Calculated properties

[rigid-ion Morse (force field)] GdScO3 (space group Pnma, no. 62) (remark: without LO-TO splitting): highest zone-center phonon = 732 cm⁻¹; vs expt.: highest zone-centre phonon = 669 cm⁻¹ (single crystal, polarized Raman scattering at room temperature)
[PBEsol] LiVO3 (space group Cm, no. 8) (remark: without LO-TO splitting): highest zone-center phonon = 1004 cm⁻¹
[PBEsol] CdBr3 (space group C2, no. 5) (remark: without LO-TO splitting): highest zone-center phonon = 201 cm⁻¹
[HSE06] Sc2InGaN4 (space group Pm, no. 6), in the unit cell of Sc2InAlN4 (remark: without LO-TO splitting): highest zone-center phonon = 680 cm⁻¹